Calculated properties

| compound | symmetry | observed | method | result |
|---|---|---|---|---|
| Sr4Al6O12Se | I-43m | - | hybrid DFT (HSE06) | V/N 17.6 Å³/atom |
| NaMg<sub>7</sub>Zn<sub>15</sub>GaN<sub>16</sub> | P3m1, No. 156 | - | r2SCANh | formation enthalpy -0.32 eV atom⁻¹ |
| Ca<sub>5</sub>IrIn<sub>2</sub> | I4/mcm, No. 140 | - | DFT (r2SCAN) | calculated bandgap energy 0.00 eV |
| Hf2TiSnO8 | P2 | - | r2SCAN+rVV10 | electron density-of-states effective mass 4.55 mₑ; hole density-of-states effective mass 8.31 mₑ; smallest vertical gap to the next band up among states near the conduction band edge 0.06 eV; smallest principal value of the conduction-band effective mass tensor 3.00 mₑ; heaviest principal electron mass 7.01 mₑ; absolute CBM offset between spin channels 0.00 eV |
| cubic strontium stannate | - | - | DFT (r2SCAN) | modulus of rigidity (G) 102 GPa; Young modulus 254 GPa |
| Sr4SiTeSe | Pnma | - | r2SCAN+rVV10 | modulus of rigidity (G) 17 GPa; Young modulus 42 GPa |
| Y<sub>2</sub>CdGa<sub>3</sub>Ge(1 5 1) | Cmcm, No. 63 | - | DFT (r2SCAN) | E<sub>vac</sub> − E<sub>F</sub> 4.05 eV |
| SrBON | P21/c | - | an estimate of Ce³⁺'s light (r2SCAN+U ΔSCF and a learned potential's force constants, scaled to measurement) | estimated photon energy of 5d → 4f emission from trivalent cerium 3.02 eV |
| Sr<sub>6</sub>Zn<sub>3</sub>Ga<sub>2</sub>Ge<sub>2</sub>Se<sub>16</sub> | I2<sub>1</sub>3, No. 199 | - | r2SCAN+rVV10 | modulus of rigidity (G) 21 GPa; Young modulus 54 GPa |
| CaB<sub>3</sub>N(1 1 0) | P2<sub>1</sub>/c, No. 14 | - | DFT (r2SCAN) | surface formation energy 1.59 J/m² |
| TbAgSe<sub>2</sub> | Pnma, No. 62 | TbAgSe2 (tetragonal, AgYbS2 type, I41md): density = 7.17 g/cm³ (X-ray) | DFT (r2SCAN) | mass density 6.85 g/cc; formation energy with respect to competing phases 10 meV/atom |
| Sr<sub>3</sub>AlHO<sub>4</sub> | I4/mcm, No. 140 | - | an estimate of Ce³⁺'s light (PBEsol ΔSCF and a learned potential's force constants) | estimated Ce³⁺ Stokes shift 0.19 eV; predicted full width at half maximum of each of the two Ce³⁺ emission sub-bands at 300 K 210 meV |